{"compound": "Chevrel phase CaMo6S8", "method": "DFT-r2SCAN", "net moment [μB per atom]": 0.00}
{"compound": "Ba2NiZn(0001) surface", "space_group": "P6_3/mmc, #194", "system": "no spin", "method": "r2SCAN+rVV10", "work function [eV]": 2.56}
{"compound": "CeNiGa6", "space_group": "P4/mmm, #123", "method": "DFT-r2SCAN", "volume [Å³ per atom]": 17.7}
{"compound": "Ba2YFe3O8", "space_group": "P4/mmm, #123", "method": "DFT-r2SCAN", "net moment [μB per atom]": 0.00}
{"compound": "CdZn3Se4", "space_group": "P-43m, #215", "method": "DFT-HSE06", "calculated band gap [eV]": 2.04, "experiment": "CdZn3Se4 (alloy, F-43m): band gap 2.46 eV (film, 15 K, photoluminescence)"}
{"compound": "Rb2InGe4As7", "space_group": "Cm, #8", "method": "r2SCAN+rVV10", "energy of formation [eV per atom]": -0.26}
{"compound": "BaSrYNbO6", "space_group": "F-43m, #216", "method": "evGW0", "calculated band gap [eV]": 5.26}
{"compound": "Cs3AuSn4", "space_group": "Pmmn, #59", "method": "DFT-r2SCAN", "density [g/cm³]": 5.07, "energy above competing phases [meV/atom]": -44, "cohesive energy [eV/atom]": 2.74}
{"compound": "InAsTe3", "space_group": "P2_1/m, #11", "method": "r2SCAN+rVV10", "bulk modulus [GPa]": 32}
{"compound": "CuPN2", "space_group": "I-42d", "method": "DFT-r2SCAN", "density [g/cm³]": 5.33, "energy above competing phases [meV/atom]": 11, "cohesive energy [eV/atom]": 4.48}
{"compound": "LaSiTe3", "space_group": "P2_1/c, #14", "method": "r2SCAN+rVV10", "shear modulus [GPa]": 19, "Young's modulus [GPa]": 49}
{"compound": "Hf2Zr", "space_group": "P6/mmm", "system": "no spin", "method": "DFT-r2SCAN", "energy of formation [eV per atom]": 0.07}